Calculated properties

Tl2Hg3Se4 (C222) by r2SCAN+rVV10 → energy of formation -0.21 eV per atom
Ag3NSeO3 (R3c) by r2SCAN meta-GGA → energy of formation -0.10 eV per atom
titanium trichloride (C2/c) by r2SCAN+U → energy of formation -1.82 eV per atom [lab value: TiCl3 (R-3): formation enthalpy = -711.3 kJ/mol (powder, 298.15 K, heats of solution in aqueous hydrofluoric acid)]
RhAsSe (Pca21) by r2SCAN meta-GGA → energy of formation -0.67 eV per atom
thallium magnesium fluoride (R-3) by r2SCANh → energy of formation -3.07 eV per atom
Na2PtSe2 (C2/m) by r2SCAN+rVV10 → energy of formation -0.94 eV per atom
CaAuBi (F-43m) by r2SCAN+rVV10 → energy of formation -0.79 eV per atom
Mg5SeS4 (I4/m) by r2SCANh → energy of formation -1.66 eV per atom
potassium osmate (I4/mmm) by DFT (PBE) → energy of formation -1.36 eV per atom
Rb2AuBi (Cmcm) by r2SCAN+rVV10 → energy of formation -0.48 eV per atom
RbLuMg3Se5 (P63mc) by r2SCAN+rVV10 → energy of formation -1.64 eV per atom
Co2GeSi (P21) by r2SCAN meta-GGA → energy of formation -0.22 eV per atom
Cs5MnO4 (P-1) by r2SCAN meta-GGA → energy of formation -1.44 eV per atom
GdIr5 (P6/mmm) by r2SCAN meta-GGA → energy of formation -0.29 eV per atom
Mg5ZnP2N2 (I422) by r2SCAN+rVV10 → energy of formation -0.77 eV per atom
Fe5Sb4 (P63/mmc) by DFT (PBE) → energy of formation 0.06 eV per atom
silicon diphosphide (Pnnm) by r2SCAN+rVV10 → energy of formation -0.14 eV per atom
Na2CuSb (Cmcm) by r2SCAN meta-GGA → energy of formation -0.38 eV per atom
InAlTe3 (Cm) by r2SCAN meta-GGA → energy of formation -0.48 eV per atom
Be4ReN5 (I-4) by r2SCAN meta-GGA → energy of formation -0.79 eV per atom
CsKHg2Cl6 (I422) by HSEsol → energy of formation -1.29 eV per atom
Ti6IrGe (F4132) by r2SCAN meta-GGA → energy of formation -0.58 eV per atom
Ba2IrO4 (I4/mmm) by HSE06+D3 → energy of formation -2.04 eV per atom
CeGaSi2 (P-3m1) by r2SCAN meta-GGA → energy of formation -0.48 eV per atom
UMo13P9 (P-6m2) by r2SCAN meta-GGA → energy of formation -0.60 eV per atom
Cr2RuO6 (P42/mnm) by DFT (PBE) → energy of formation -1.59 eV per atom
YCrSe3 (Pnma) by r2SCAN meta-GGA → energy of formation -1.47 eV per atom
Rb2NbOCl5 (I4mm) by r2SCANh → energy of formation -2.11 eV per atom
Ni2MnNbO6 (P1) by r2SCAN meta-GGA → energy of formation -1.98 eV per atom
K4Ni3O7 (C2) by r2SCAN+U → energy of formation -1.21 eV per atom
cubic manganese hexafluorozirconate by r2SCAN+U → energy of formation -3.64 eV per atom
Ga2SO2F4(SO4)2 (Cm) by r2SCAN+rVV10 → energy of formation -1.82 eV per atom